Crystal	Space group	Case	Functional	Result	experiment
Li2Pd2H3	P4/mmm	spin-orbit: if heavy	isotropic Eliashberg theory in r²SCAN	superconducting critical temperature T_c from the isotropic Eliashberg equations 6.4 K	-
Ti2O3 (dititanium trioxide)	C2/m, #12	spin-orbit: if heavy	isotropic Eliashberg theory in r²SCAN	superconducting critical temperature T_c from the isotropic Eliashberg equations 1.7 K	-
scandium titanium nitride Sc5TiN6	C2/m, #12	-	isotropic Eliashberg theory in r²SCAN	superconducting critical temperature T_c from the isotropic Eliashberg equations 0.0 K	-
Ti6SiN4	Cmcm	-	isotropic Eliashberg theory in r²SCAN	superconducting critical temperature T_c from the isotropic Eliashberg equations 3.9 K	-
scandium tungsten carbide ScWC2	R-3m, #166	-	isotropic Eliashberg theory in r²SCAN	superconducting critical temperature T_c from the isotropic Eliashberg equations 16.7 K	-
Nb6PbTe	P4/nmm	-	isotropic Eliashberg theory in r²SCAN	superconducting critical temperature T_c from the isotropic Eliashberg equations 3.7 K	-
LaRh3B2	P6/mmm	-	isotropic Eliashberg theory in PBEsol	superconducting critical temperature T_c from the isotropic Eliashberg equations 4.7 K	superconducting temperature 2.82 K (CaCu5 type)
lithium scandium rhodium hydride LiScRhH6	F-43m, #216	spin-orbit: if heavy	isotropic Eliashberg theory in r²SCAN	superconducting critical temperature T_c from the isotropic Eliashberg equations 2.2 K	-
B5CN4	I-4, #82	-	isotropic Eliashberg theory in PBEsol	superconducting critical temperature T_c from the isotropic Eliashberg equations 42.9 K	-
Mo2B	I4/m	spin-orbit: if heavy	isotropic Eliashberg theory in r²SCAN	superconducting critical temperature T_c from the isotropic Eliashberg equations 8.4 K	Mo2B (I4/mcm): superconducting temperature 4.74 K
Li2MgMo6CN8	R3m, #160	-	isotropic Eliashberg theory in r²SCAN	superconducting critical temperature T_c from the isotropic Eliashberg equations 0.0 K	-
Nb4C3O2	C2/m, #12	-	isotropic Eliashberg theory in r²SCAN	superconducting critical temperature T_c from the isotropic Eliashberg equations 4.2 K	-
titanium germanide TiGe	Cmcm, #63	spin-orbit: if heavy	isotropic Eliashberg theory in r²SCAN	superconducting critical temperature T_c from the isotropic Eliashberg equations 0.0 K	-
TbRe4Ge2	Cmmm	-	isotropic Eliashberg theory in r²SCAN	superconducting critical temperature T_c from the isotropic Eliashberg equations 5.9 K	-
YRuSi3	I4mm	-	isotropic Eliashberg theory in PBEsol	superconducting critical temperature T_c from the isotropic Eliashberg equations 2.0 K	-
CaPb5	Cmmm	spin-orbit: if heavy	Eliashberg theory (on r²SCAN's linear response, with PBEsol's spin-orbit correction)	superconducting critical temperature T_c from the isotropic Eliashberg equations 6.2 K; anisotropic Eliashberg T_c (r2SCAN, with any spin-orbit correction) 6.3 K; electron-phonon mass enhancement parameter λ 1.83; logarithmic moment ω_log of the Eliashberg spectral function at the r2SCAN level, after any spin-orbit correction 3.9 meV; electronic heat capacity coefficient calculated with r2SCAN, after any correction for spin-orbit interaction 19.71 mJ/(mol K²); r2SCAN London penetration depth λ_L in the clean limit, including any SOC correction 77 nm	-
AlB2-type vanadium diboride	P6/mmm, #191	spin-orbit: if heavy	isotropic Eliashberg theory in r²SCAN	superconducting critical temperature T_c from the isotropic Eliashberg equations 0.0 K	-
InAs2Se2	R-3m, #166	spin-orbit: if heavy	isotropic Eliashberg theory in r²SCAN	superconducting critical temperature T_c from the isotropic Eliashberg equations 1.2 K	-
cobalt beryllium silicide Co3BeSi4	R-3m, #166	-	isotropic Eliashberg theory in PBEsol	superconducting critical temperature T_c from the isotropic Eliashberg equations 0.2 K	-
lithium aluminum boride Li2AlB2	R-3m, #166	spin-orbit: if heavy	isotropic Eliashberg theory in r²SCAN	superconducting critical temperature T_c from the isotropic Eliashberg equations 9.9 K	-
rock salt zirconium(III) nitride	-	-	isotropic Eliashberg theory in r²SCAN	superconducting critical temperature T_c from the isotropic Eliashberg equations 13.6 K	superconducting temperature 10 K
Nd-Th compound Nd7Th	Fm-3m, #225	-	isotropic Eliashberg theory in r²SCAN	superconducting critical temperature T_c from the isotropic Eliashberg equations 6.2 K	-
ZrTi2O	Cmmm	spin-orbit: if heavy	isotropic Eliashberg theory in r²SCAN	superconducting critical temperature T_c from the isotropic Eliashberg equations 0.0 K	-
La-Mg compound La3Mg	P4/mmm, #123	-	isotropic Eliashberg theory in PBEsol	superconducting critical temperature T_c from the isotropic Eliashberg equations 7.3 K	-